First-principles data

- Hg5S3Te2 in I-4m2: MACE-MPA-0 (machine-learned potential) atomic volume 31 Å3/atom
- Ba2SrO3 in P-3m1: SCAN computed minimum direct band gap 2.733 eV
- V2S3Se in Pm: r2SCAN+D3(BJ) mass density 4.240 g/cm^3, avg. NN distance r_NN 2.371 Å, cell parameter a 5.554 Å, unit-cell parameter b 3.208 Å, length of lattice vector c 6.359 Å, β (conventional cell) 106.7 °
- RbAg2AuS2 in C2/m, -0.8% isotropic strain within the (010) plane: r2SCAN atomic volume 28 Å3/atom
- Mg2Zr2Al in I4/mmm: r2SCAN lowest zone-centre optic mode frequency (negative when imaginary) 105.2 cm-1
- Cu6SiO8 in F-43m: HSE06 computed band gap 1.9 eV
- La2YO3 in P-3m1: r2SCAN cell parameter a 3.515 Å, length of lattice vector c 8.957 Å, mass density 7.186 g/cm^3, avg. NN distance r_NN 2.441 Å
- Mg3Au2Ag in P4/mmm: PBEsol atomic volume 17 Å3/atom
- HfNb2Mo in P4/mmm, +4.5% shear strain between [001] and [100]: PET-OMAD-S (machine-learned potential) elastic strain energy 4.182 meV/atom, shearing stress (τ) 1.712 GPa
- AgCuIn2Se4 in I-4: MACE-MPA-0 (machine-learned potential) atomic volume 27 Å3/atom
- CaMgBi in I4/mmm: r2SCAN atomic volume 28 Å3/atom
- Ta2Mo2GeSi in P4mm: HSE06 (remark: without LO-TO splitting) maximum zone-center phonon frequency (no LO-TO splitting) 408 cm-1
- LaTiTaO6 in P-31c: HSE06 computed band gap 5.2 eV
- HfZrB2 in P4/mmm, with the lattice vectors of HfZrC2: LDA density of states N(E) averaged over approximately E_F ± 0.2 eV 0.495 states/eV per atom, Fermi velocity averaged over the Fermi surface 7.036 10⁵ m/s
- double perovskite Ba2MnWO6: PBEsol+U (remark: not the ground state) magnetic moment per atom 0.5 Bohr magnetons per atom
- BeAl2Te3Se in P1, -3% uniaxial strain along [100]: r2SCAN static dielectric constant 9
- Sc2HfC2 in Immm: MACE-MPA-0 (machine-learned potential) atomic volume 15 Å3/atom
- CaBi2HfO6 in R3: PBEsol (remark: without LO-TO splitting) maximum zone-center phonon frequency (no LO-TO splitting) 639 cm-1
- V2Ni2PtPd in Pmm2, -0.5% isotropic strain within the (100) plane: CHGNet 0.3.0 (machine-learned potential) (remark: without LO-TO splitting) maximum zone-center phonon frequency (no LO-TO splitting) 208 cm-1
- Ce6Ga2ON in Fm-3m: HSE06 (remark: doubtful) atomic volume 24 Å3/atom
- CaO2 in C2/c: LDA computed minimum direct band gap 3.027 eV
- ScInN2 in I41/amd: HSE06 computed minimum direct band gap 2.790 eV
- yavapaiite-type SrGeP2O8 in C2/m: PBEsol atomic volume 12 Å3/atom; vs experiment: SrGeP2O8 (C2/c): volume = 12.17 Å³/atom (293 K, diffraction)
- Li3CoO4 in Cmmm, with the lattice vectors of Li3IrO4: HSE06 computed band gap 0.9 eV
- Ti2TaS5Se in P3m1, at 3 GPa: MS1 density of states N(E) averaged over approximately E_F ± 0.2 eV 0.295 states/eV per atom
- CaMn2P2 in P-3m1: LDA magnetic moment per atom 0.7 Bohr magnetons per atom
- Hg2SiS4 in I-42m: HSE06 bulk modulus 37 GPa
- BaCdPb in P63/mmc: PBEsol ΔH_f -0.5 eV per atom
- HfSnSi2CGe3 in Cm: MACE-MPA-0 (machine-learned potential) lowest zone-centre optic mode frequency (negative when imaginary) 38.78 cm-1
- L10 PdZn in P4/mmm: PBEsol ρ_0λ along c 14.34 10⁻¹⁶ Ω m²
- Ga2Al3As5 in R3m: PBEsol (remark: without LO-TO splitting) maximum zone-center phonon frequency (no LO-TO splitting) 377 cm-1
- MnO in Cmc21, -3% biaxial strain in the (001) plane: r2SCAN+rVV10 computed band gap 0.6 eV; vs experiment: unstrained MnO (Fm-3m): band gap = 3.9 eV